Simulation summary

We ran DFT-PBEsol on CdNaPO4 (I-4) ((100)-plane biaxial strain: +3%, cell clamped out of plane) and found that its static dielectric constant is 6.
When Sc2Sr2O5 (C2/m) is calculated with DFT-PBEsol, the mean electron effective mass is 0.89 electron masses.
When Ga2O3 (Pnma) (on the lattice of Sc2O3) is calculated with DFT-r2SCAN (remark: without LO-TO splitting), the highest zone-center phonon frequency is 816 cm⁻¹. In the lab, unstrained Ga2O3 (beta, monoclinic, C2/m) shows a highest zone-centre phonon of 767.3 cm⁻¹ (293 K, polarized micro-Raman).
When TiAg3 (P63/mmc) (-1% biaxial strain in the (0001) plane) is calculated with DFT-r2SCAN, the density of states within about 0.2 eV of the Fermi level is 0.730 states/eV per atom, the spin polarisation near the Fermi level is 40.01 % and the largest spin moment on one atom is 1.246 μB.